Computed values

DFT-PBE predicts that the (100) surface of Ni2GeSi (Pmn21) (6.8 Å film) has a calculated E_gap of 0.00 eV. DFT (LDA) gives the (100) surface of Mg2SnSiN4 (I-4) (9.5 Å film) a calculated E_gap of 0.00 eV. DFT (r2SCAN) predicts that antifluorite Rb2S (Fm-3m) has a calculated E_gap of 2.36 eV. In experiments on bulk PbBr2 (Pnma), the band gap is 4.1 eV (8 K, two-photon excitation spectroscopy). DFT (LDA) predicts that a sheet of PbBr2 (Cmce) (1 layer) has a calculated E_gap of 2.71 eV. In the lab, Ba0.5Sr0.5TiO3 (alloy, Pm-3m) shows an optical gap of 3.05 eV (film, spin-coated at 5500 rpm on Si(100), annealed 850 C, reflectance Tauc plot). TPSS gives ordered Ba0.5Sr0.5TiO3 (#225) a calculated E_gap of 1.82 eV. PBE0@PBE gives the (10-10) surface of Zn2SSe (P63mc) (13.4 Å film) a calculated E_gap of 3.40 eV. DFT (LDA) predicts that the (110) surface of RhPtAl2 (P4/mmm) (6.6 Å film) has a calculated E_gap of 0.00 eV. DFT (LDA) gives Mn2PtNi(110) surface (#47) (8.3 Å film) (remark: doubtful) a calculated E_gap of 0.00 eV. When Zr0.5Ti0.5O2 (alloy, Pbcn) is measured, the band gap is 3.65 eV (diffuse reflectance at room temperature). hybrid DFT (HSE06) predicts that ordered Zr0.5Ti0.5O2 (#13) has a calculated E_gap of 4.41 eV. DFT-PBE predicts that the (100) surface of Ga3PAs2 (Imm2) (8.0 Å film) has a calculated E_gap of 1.15 eV. hybrid DFT (HSE06) predicts that YScSi2O7 (#5) has a calculated E_gap of 6.77 eV. hybrid DFT (HSE06) predicts that the (0001) surface of β-MoSi2 (P6222) (13.1 Å film) has a calculated E_gap of 0.00 eV. Experimentally, bulk MgTe (β, wurtzite, P63mc) has a band gap of 3.49 eV (direct). DFT-PBEsol gives wurtzite MgTe(10-10) surface (8.0 Å film) a calculated E_gap of 2.43 eV. As measured, bulk Se (hexagonal, P3121) has a band gap of 1.74 eV (300 K, direct). DFT-PBEsol predicts that Se(110) surface (#55) (7.2 Å film) has a calculated E_gap of 0.00 eV. PW91 predicts that a (001) film of WMo2 (about 13 Å thick ({110} on the underlying cubic axes), with Co for the outermost Mo) has a calculated E_gap of 0.00 eV. In experiments on HfTiO4 (orthorhombic, Pbcn), the optical gap is 3.42 eV (film, annealed, indirect allowed transition, XPS Hf:Ti 0.38:0.62, optical absorption). hybrid DFT (HSE06) predicts that the (100) surface of HfTiO4 (C2/m) (12.1 Å film) has a calculated E_gap of 4.70 eV. DFT (r2SCAN) gives ordered Ge0.75Sn0.25(10-10) surface (#164) (14.4 Å film, hydrogen-capped) a calculated E_gap of 0.39 eV. DFT-PBE gives NaBaP(10-10) surface (#189) (6.8 Å film) a calculated E_gap of 0.54 eV. LDA (VWN) gives L21 MnAu2Al(110) surface (6.8 Å film) a calculated E_gap of 0.00 eV. HSE06@PBE gives a sheet of Ga2SeS (R3m) (3 layers) a calculated E_gap of 2.11 eV. DFT (r2SCAN) gives ScGaInAlO6 (#8) a calculated E_gap of 3.68 eV. DFT (r2SCAN) gives the (010) surface of Pb3Sn2S5 (C2/m) (5.8 Å film) a calculated E_gap of 1.85 eV. MS2 gives BeGeAsP (#6) (remark: doubtful: the gap is so narrow that the bands may be crossed or inverted) a calculated E_gap of 0.12 eV. HSE06@PBE predicts that Ga6AsP4N (#1) has a calculated E_gap of 0.76 eV. HSE06@PBE predicts that BiSbSeTe2 (#160) has a calculated E_gap of 0.45 eV. Experiment gives MoO3 (Pnma) a band gap of 2.8 eV (powder, diffuse reflectance). HSE06@PBE predicts that alpha-MoO3 (#62) has a calculated E_gap of 3.34 eV. DFT-PBEsol gives CsCl-type PdAl(110) surface (6.5 Å film) a calculated E_gap of 0.00 eV. DFT (r2SCAN) predicts that ordered Si0.5Sn0.25Ge0.25 (#115) has a calculated E_gap of 0.41 eV. Experimentally, bulk GaP (zinc-blende, F-43m) has a band gap of 2.3 eV (indirect). PBE0@PBE gives zincblende GaP(110) surface (11.7 Å film) a calculated E_gap of 2.52 eV. RPBE gives Ti3CN2 (I4/mmm) a calculated E_gap of 0.00 eV. Experiment gives bulk GeS0.5Se0.5 (alloy, Pnma) a band gap of 1.28 eV (optical absorption). PBE0@PBE predicts that a freestanding sheet of ordered GeS0.5Se0.5 (#11) (2 layers) has a calculated E_gap of 2.18 eV. HSE06@PBE predicts that MgHfN2(110) surface (#122) (8.6 Å film) has a calculated E_gap of 2.37 eV.